First-principles data

| Compound | Space group | measured | Method | Result |
|---|---|---|---|---|
| Sc3HfRu8 intermetallic | R3m | - | LDA | near-Fermi-level density of states (DOS, window half-width ≈ 0.4 eV) 0.987 states/eV per atom |
| calcium ruthenium oxide Ca3Ru2O7 | I4/mmm | Ca3Ru2O7 (orthorhombic double-layered perovskite, AF-b phase, Cmc21): ordered moment 1.8 μB (single crystal, for Ru, 3.5 K, magnetic neutron diffraction) | r2SCAN | near-Fermi-level density of states (DOS, window half-width ≈ 0.4 eV) 0.224 states/eV per atom; DOS spin polarization near EF -78.53 %; highest spin moment of any atom 1.450 μB |
| RuCoAl2 | I41/amd | - | PBEsol | near-Fermi-level density of states (DOS, window half-width ≈ 0.4 eV) 0.559 states/eV per atom; relative energy vs. the P4/mmm ordering with 33% heteroatomic pairs -6.490 meV atom⁻¹ |
| Cr5B2Si | I4/mcm | - | LDA | near-Fermi-level density of states (DOS, window half-width ≈ 0.4 eV) 1.001 states/eV per atom |